DFT results

Experiment gives WO3 (P21/c) a volume of 13.24 Å³/atom (diffraction). At the r²SCAN level, monoclinic tungstic oxide [P2_1/c] shows a V/N of 13 Å3/atom.
According to BLYP, Zr2Zn3Ga [Pmm2] has a V/N of 18 Å3/atom.
At the GGA-PBEsol level, PbSnS2 [R-3m] ((0001)-plane biaxial strain: +1%) shows a V/N of 25 Å3/atom.
According to PET-MAD-S 1.6 (machine-learned potential), Cu3TaS2Te2 [Cmm2] ([010] axis strained uniaxially by +3%) has a V/N of 24 Å3/atom.
At the HSE06 level, YLuNb2O8 [Cm] shows a V/N of 15 Å3/atom.
In the lab, PbS (Fm-3m) shows a volume of 25.91 Å³/atom (150 K, diffraction). According to LDA, galena (lead sulphide) has a V/N of 25 Å3/atom.
At the MACE-MPA-0 (machine-learned potential) level, Mo7Ag [P4/mmm] shows a V/N of 16 Å3/atom.
According to r²SCAN+D3(BJ), Ba2SrCaTa2O9 [P-3m1] has a V/N of 14 Å3/atom.
According to r²SCAN, Y3TaS7 [Cmcm] has a V/N of 23 Å3/atom.
When AgAlS2 (P3m1) is measured, the volume is 18.14 Å³/atom (diffraction). At the GGA-PBEsol level, AgAlS2 [P-4m2] shows a V/N of 21 Å3/atom.
At the HSE06 level, InGa3PSb3 [Pmm2] shows a V/N of 28 Å3/atom.
According to PET-MAD-S 1.6 (machine-learned potential), CsGaF4 [P4/mmm] has a V/N of 16 Å3/atom.
At the LDA level, Ca4S3Se [P4/mmm] (at 0.5 GPa) shows a V/N of 22 Å3/atom.
According to rVV10, AuC4N3 [Ima2] (remark: doubtful: it relaxed to a cell whose proportions differ from the given one's by over 8%) has a V/N of 15 Å3/atom.
According to vdW-DF2, Mg3SnO [Pm-3m] has a V/N of 17 Å3/atom.
At the MACE-MPA-0 (machine-learned potential) level, Na2MgZrSe4 [P2/m] ((010)-plane biaxial strain: +0.5%) shows a V/N of 24 Å3/atom.
According to PET-OMat-S (machine-learned potential), MnCo2Al3 [P4/mmm] has a V/N of 12 Å3/atom.
At the r²SCAN+rVV10 level, Sn4S3O3 [Cm] shows a V/N of 21 Å3/atom.
According to r²SCAN, SrGe2Br5Cl [Cm] has a V/N of 33 Å3/atom.
According to GGA-PBEsol, PdAu4Sn [P-1] has a V/N of 17 Å3/atom.
According to LDA, Sr2Mg2PdPtSi4 [C222] ((100)-plane biaxial strain: +2.25%) has a V/N of 19 Å3/atom.
According to r²SCAN, TiCu2Ga [F-43m] has a V/N of 13 Å3/atom.
At the EAM (force field) level, TaPt2Cu [Pmmm] shows a V/N of 15 Å3/atom.
At the HSE06 level, RuRh3Pt4 [P4/mmm] shows a V/N of 15 Å3/atom.